| Crystal | Space group | Case | lab value | Method | Remark | Result |
|---|---|---|---|---|---|---|
| intermetallic CaSc4Pd5 | P4/mmm, no. 123 | (110) surface plane, 9.4 Å film | - | DFT-r2SCAN | - | calculated band gap 0.00 eV |
| Mg2CdS2Te | Cm | - | - | BEEF-vdW | - | density of states within about 0.4 eV of the Fermi level 0.095 states/eV per atom |
| intermetallic Y2Pt4InGa | P-3m1, no. 164 | (10-10) surface plane, 3.8 Å film | - | r2SCAN+D3(BJ) | doubtful | density of states within about 0.2 eV of the Fermi level 0.553 states/eV per atom |
| lanthanum titanium oxide LaTi2O6 | I-42m, no. 121 | Sr_La, 1 in 4 | - | DFT (LDA) | doubtful: it includes the strain energy of another functional's geometry | substitution energy 3.17 eV |
| MgSbAs | Cmc21, no. 36 | - | - | revTPSS | - | density of states within about 0.4 eV of the Fermi level 0.159 states/eV per atom |
| In3Al2NP4 | Cm | neutral In vacancy (next to 4 P), 30-atom cell, from the pure elements | - | DFT-r2SCAN | - | formation energy 4.28 eV |
| lead oxide Pb3O4 | Pbam, no. 55 | (100) surface plane, 6.8 Å film | - | DFT-PBEsol | - | ionization potential 6.24 eV |
| stannite Cu2CdGeSe4 | I-42m | - | band gap 1.2 eV (tetragonal stannite, single crystal, 300 K, optical absorption) | DFT-HSE06 | - | calculated widest gap near the Fermi level 0.926 eV; calculated gap between filled and empty levels 0.926 eV |
| vanadium gallium carbide V3GaC | Cmcm, no. 63 | (110) surface plane, 11.3 Å film | - | DFT-HSE06 | doubtful: it includes the strain energy of another functional's geometry | surface energy 2.98 J/m2 |
| calcium platinum germanide Ca2PtGe2 | C2/m, no. 12 | Pt_Ge (q = 0) (9-fold site), 30-atom cell, from the pure elements | - | DFT-r2SCAN | - | formation energy -0.01 eV |
| intermetallic Hf3RhPd2Al3 | P-62m, no. 189 | (10-10) surface plane, 12.4 Å film | - | r2SCAN+D3(BJ)-ATM | - | density of states within about 0.2 eV of the Fermi level 0.613 states/eV per atom |
| Au5Ag2Zn5 | C2/m | Pd substituting for Au (next to 4 Ag, 2 Au and 6 Zn), 1 in 15 | - | DFT-HSE06 | doubtful | density of states within about 0.4 eV of the Fermi level 0.252 states/eV per atom |
| ordered AgTe0.5S0.5 | Cmc21, no. 36 | (100) surface plane, 4.4 Å film | - | SG4 | doubtful: it includes the strain energy of another functional's geometry | surface energy 0.26 J/m2 |
| lithium lead fluoride Li2PbF6 | P-31m, no. 162 | (11-20) surface plane, 10.1 Å film | - | HISS | - | calculated band gap 3.08 eV |
| intermetallic Sc4HfCu5 | P4/mmm, no. 123 | (101) surface plane, 9.4 Å film | - | r2SCAN+SOC | - | work function 3.67 eV |
| LaZrPd2 | P4/mmm | - | - | AM05 | - | density of states within about 0.2 eV of the Fermi level 0.995 states/eV per atom; mean Fermi velocity 3.661 10⁵ m/s |
| gold tin antimonide Au3Sn2Sb2 | C2/m, no. 12 | - | - | DFT-HSE06 | - | density of states within about 0.4 eV of the Fermi level 0.357 states/eV per atom |
| zinc bismuth oxide ZnBi2O4 | C2/m, no. 12 | - | - | DFT-PBEsol | - | formation energy -1.26 eV/atom |
| Al8N4P2SbAs | Pm, no. 6 | - | - | TM | doubtful: it includes the strain energy of another functional's geometry | formation energy -0.49 eV/atom |
| NaAg2SbBr6 | R3, no. 146 | Cu_i (q = 0), 30-atom cell, from the pure elements | - | r2SCAN+D3(BJ) | - | formation energy 1.75 eV |
| barium titanium manganese oxide Ba3Ti2MnO9 | P-3m1, no. 164 | Mn_Ti (q = 0), 45-atom cell, from the pure elements | - | DFT-HSE06 | doubtful: it includes the strain energy of another functional's geometry | formation energy 5.20 eV |
| rhodium aluminum boride Rh6Al2B | Fm-3m, no. 225 | - | - | DFT-r2SCAN | - | lattice constant a 7.804 Å; density 9.534 g/cm³; mean distance to the nearest neighbour 2.179 Å; shortest distance between two atoms 2.014 Å |
| hafnium tantalum niobium carbide Hf3TaNb2C6 | C2/m, no. 12 | - | - | DFT-PBEsol | - | bulk modulus 290 GPa |
| zirconium molybdenum silicide ZrMoSi | Pnma, no. 62 | (001) surface plane, 12.3 Å film | - | HSE03 | doubtful: it includes the strain energy of another functional's geometry | surface energy 2.63 J/m2 |